Calculated properties

- Re1 S3 Se3 Ta2 in Cm: SOGGA (remark: doubtful: it includes the strain energy of another functional's geometry) formation energy per atom -0.86 eV/atom
- SnSi6CGe6 in R3m: r²SCAN a-axis lattice constant 3.873 Å, lattice constant c 66.93 Å, D_calc 4.210 g/cm3, avg. NN distance rNN 2.345 Å
- Ce2 O6 Ti1 in P-3m1: r2SCAN+rVV10 directional harmonic mean hole mass ⟨1/mh*⟩⁻¹ 1.026 m_e
- Au1 Fe1 Zr2 in Pmc21: PET-OMat-S (machine-learned potential) GH 39.32 GPa, aggregate Young's modulus Y (VRH) 106.5 GPa, νH 0.354, longitudinal wave speed cL in a polycrystal 4.239 km/s, S-wave velocity of the polycrystalline material 2.013 km/s, elastic-constant Debye temperature TD 254.4 K
- Co1 Fe1 Ni4 in C2/m: GGA-PBEsol N(E) within ~0.2 eV of EF 0.893 states/eV per atom, electron spin polarization in an energy window around EF -62.81 %, largest local spin magnetic moment μ_spin 2.657 μB
- Zn4Sn2S3Se3 in Cm: GGA-PBEsol mean distance d_avg of the 6 nearest atoms from the Zn site 2.860 Å
- F6 Hg1 Ni1 in R-3: GGA-PBEsol (remark: without LO-TO splitting) highest optical phonon frequency at Γ 605 cm-1
- As2 Cd1 Ge1 in P-4m2: rMGGAC N(E) within ~0.2 eV of EF 0.031 states/eV per atom
- Co3 Pd2 Pt3 in P3m1: HSE N(E) within ~0.2 eV of EF 0.515 states/eV per atom, electron spin polarization in an energy window around EF -50.02 %, largest local spin magnetic moment μ_spin 2.321 μB
- Mo1 O12 W3 in Pmm2, at a pressure of 4 GPa: HSE06@PBE calculated smallest direct gap 2.018 eV
- Os2 Sc1 in Fd-3m, constrained to the NpOs2 lattice: HSE N(E) within ~0.2 eV of EF 0.818 states/eV per atom
- F5 Mo1 in C2/m: EV93 magnetic moment 0.17 μB per atom
- Cu3 Se2 in R32, at a pressure of 16 GPa: HISS volume 14.6 Å³ per atom; vs lab value: Cu3 Se2 (P-421m) at ambient pressure: volume 17.56 Å³/atom (diffraction)
- Ba1 O6 Sb1 Ta1 in P312: HLE17 threshold energy for strong absorption (10 per micrometer) 4.051 eV, optical reflectivity at a wavelength of 589 nm 10.89 %, n at 589 nm 1.985, extinction coefficient k at 589 nm 0.000, n at 193 nm 1.806, extinction coefficient k at 193 nm 0.649
- Hf1 In1 Zr6 in Amm2, under uniaxial strain of -1.6% in the [001] direction: PET-OMat-S (machine-learned potential) strain-induced change in total energy 1.800 meV atom⁻¹, σ (uniaxial, tension positive) -1.601 GPa
- Mn1 O6 Pb1 W1 in P312: BEEF-vdW magnetic moment 0.33 μB per atom